G0W0@r²SCAN, before the exciton gives zircon-type LuPO4 [I41/amd] a computed band gap by G0W0, before the exciton of 9.23 eV.

DFT-PBEsol gives YSiO [P4/nmm, no. 129] a bulk modulus of 98 GPa.

DFT-r2SCAN gives a (0 1 0)-oriented surface of Ba$_{6}$La$_{2}$Al$_{4}$O$_{15}$ [Cc, no. 9] (remark: with the H2O split) an adsorption energy of H2O of -1.95 eV.

r²SCAN+rVV10 predicts that a (1 1 0)-oriented surface of TiGe [Pnma, no. 62] has a surface energy of 1.7 J/m2.

G0W0@r²SCAN (with r²SCAN's spin-orbit coupling added) gives Zn$_{3}$In$_{2}$S$_{6}$ [P3m1, no. 156] a computed least direct gap by G0W0 with spin-orbit coupling of 1.02 eV and a computed excess of the least direct gap over the band gap by G0W0 with spin-orbit coupling of 0.00 eV.

r²SCAN+U predicts that Gd2Mo3O12 [P-421m] has an energy of a vacancy of O in a face of 3.63 eV.

MS2 predicts that PdCu$_{3}$Ga$_{8}$ [P4/mmm, no. 123] has an energy of formation of -0.2 eV/atom.

r²SCAN+U predicts that MnSb$_{2}$O$_{6}$ [P-31m, no. 162] has a volume of 12 Å³/atom. When it is measured, the volume is 12.16 Å³/atom (298 K, diffraction).

DFT-r2SCAN predicts that ordered Mg$_{0.2}$Cd$_{0.8}$O [P3m1, no. 156] (remark: or more) has a hole mass in the heaviest direction of 50 mₑ.

r²SCAN+D4 predicts that a (0 1 0)-oriented surface of HfTe$_{5}$ [Cmcm, no. 63] has a surface energy of 0.1 J/m2.

DFT-r2SCAN gives a (2 0 1)-oriented surface of Ac$_{4}$GeTe$_{3}$ [Cmmm, no. 65] a work function of 2.6 eV.

DFT-r2SCAN predicts that Mg3Al9O15N [Pm] has a density of 3.61 g/cm³, an energy above competing phases of 13 meV/atom and a cohesive energy of 6.17 eV/atom.